Computed values

Cr3C2 (Fddd) by r2SCAN -> rigidity modulus 128 GPa, elastic modulus 303 GPa; vs measured: Cr3C2 (Pnma): shear modulus 182 GPa (polycrystal, ultrasonic interferometry); Cr3C2 (orthorhombic, Pnma): Young's modulus 373 GPa (ceramic)
Al2 Ba1 Zn3 (Pnma) by r2SCAN -> rigidity modulus 29 GPa, elastic modulus 75 GPa
Al5 Au2 Mn9 (P4mm) by r2SCAN -> rigidity modulus 54 GPa, elastic modulus 129 GPa
Li1 Mg1 O16 Sn2 Ta3 W1 (Cmm2) by r2SCAN -> rigidity modulus 86 GPa, elastic modulus 218 GPa
Ca4 Cd1 O5 (I4/mmm) by r2SCAN -> rigidity modulus 76 GPa, elastic modulus 190 GPa
Ni1 O8 Rh3 Sb1 (R3̄m) by r2SCAN+U -> rigidity modulus 58 GPa, elastic modulus 147 GPa
Ca1 Mg3 S4 (R3̄m) by r2SCAN -> rigidity modulus 51 GPa, elastic modulus 124 GPa
K1 S9 (C2) by r2SCAN+rVV10 -> rigidity modulus 5 GPa, elastic modulus 13 GPa
Ac3Ni4Rh2B6C3 (I4/mmm) by r2SCAN -> rigidity modulus 71 GPa, elastic modulus 186 GPa
C6 Nb8 Sn3 (P6̄m2) by r2SCAN+rVV10 -> rigidity modulus 95 GPa, elastic modulus 245 GPa
Hf3Ti4Nb9Ge8C12 (R3m) by r2SCAN -> rigidity modulus 104 GPa, elastic modulus 264 GPa
RbZr5Ta2N8 (R-3m) by r2SCAN -> rigidity modulus 121 GPa, elastic modulus 305 GPa